Simulation summary

| Formula | Symmetry | System | observed | Method | Result |
|---|---|---|---|---|---|
| PbZrO2Se | P4/mmm | at 3 GPa | - | PET-OMat-S (machine-learned potential) | volume 18.7 Å³ per atom |
| tetragonal NaNdBiI | P4/mmm | - | - | MACE-MPA-0 (machine-learned potential) | lowest optical phonon at the zone centre (negative if imaginary) 47.15 cm⁻¹ |
| calcite-type AlBO3 | R-3c | - | a = 4.464, c = 13.745 Å (X-ray diffraction at ambient conditions) | GGA-PBE | lattice constant a 4.507 Å; lattice constant c 13.93 Å; density 3.487 g/cm³; mean distance to the nearest neighbour 1.498 Å |
| rock-salt rubidium hydride | Fm-3m | biaxial ε∥ = -3%, (001) plane | unstrained RbH (Fm-3m): optical gap 4.91 eV (at an unstated temperature, by optical transmission) | mBJ | computed band gap 5.46 eV |